DFT results

Cl3CsSr (Cmcm, orthorhombic)
functional: PBE
V/N: 36 A^3/atom

Ba2CoO3 (P4/nmm, tetragonal)
functional: r²SCAN+U
V/N: 17 A^3/atom

LuF3 (R-3)
functional: r²SCAN+D4
V/N: 17 A^3/atom

Co2O5Sr2 (Pm, monoclinic)
functional: r²SCAN+U
maximum local magnetic moment: 2.92 μB
magnetic polarization J: 0.00 T
absolute spin polarisation at the Fermi level: 75 %
energy advantage of parallel spin alignment over the best alternative arrangement: -38 meV per magnetic atom
lab value: SrCoO2.5 (Ima2): ordered moment 3.12 μB (for Co, give or take 0.13, the larger of two, on the octahedral site, at 10 K, by neutron diffraction, on a powder)

As2KRh2 (I4/mmm, tetragonal)
functional: r2SCAN
calculated Eg: 0.0 eV

PmPd6Bi (Fm-3m)
functional: PBEsol
density: 12.11 g cm⁻³
DOS at EF: 0.39 per eV per atom

HgY(210) slab (Pm-3m, cubic)
functional: r2SCAN
surface energy σ: 1.2 J/m²

scacchite (Cl2Mn)
functional: r²SCAN+U+rVV10
E_f: -1.6 eV per atom
lab value: formation enthalpy -481 kJ/mol (trigonal, 298 K)

BiBrPbSe2 (C2/m, monoclinic)
functional: r²SCAN+rVV10
net magnetization: 0.0 μB/atom

Cl4O3S2 (P-1, triclinic)
functional: HSE06
calculated Eg: 3.9 eV

MoNb2S8Ta (Cm, monoclinic)
functional: r²SCAN+rVV10
density: 5.19 g cm⁻³
energy relative to competing phases: 11 meV per atom
cohesion energy: 5.53 eV per atom
DOS at EF: 0.14 per eV per atom

BeF2 (P6222, hexagonal)
functional: r2SCAN
net magnetization: 0.0 μB/atom

Pb3Y(111) slab (Pm-3m, cubic)
functional: r2SCAN
surface energy σ: 0.4 J/m²

CoNi9Sn8Ti8 (P-42m, tetragonal)
functional: r2SCAN
maximum local magnetic moment: 1.63 μB
magnetic polarization J: 0.00 T
absolute spin polarisation at the Fermi level: 0.0 %
energy advantage of parallel spin alignment over the best alternative arrangement: -6 meV per magnetic atom

BiIr2SbS2 (P21)
functional: r²SCAN with spin-orbit coupling
proportion of conduction band edge spin polarization along one axis, r2SCAN meta-GGA: 65 %
valley splitting Δv of the valence band edge at the r²SCAN level: 0.000 meV

HNO4Th3 (P3m1, trigonal)
functional: HSE06
calculated Eg: 4.2 eV